Computed values

With r2SCAN+D3(BJ), we obtain for ilmenite-type magnesium metagermanate a low-frequency dielectric constant of 10. When MgGeO3 (Pbca) is measured, the static permittivity is 6.8 (polycrystal, microwave dielectric measurement).
With PBEsol, we obtain for KNaSbH (P3m1) a conduction-band effective mass of 0.24 m₀.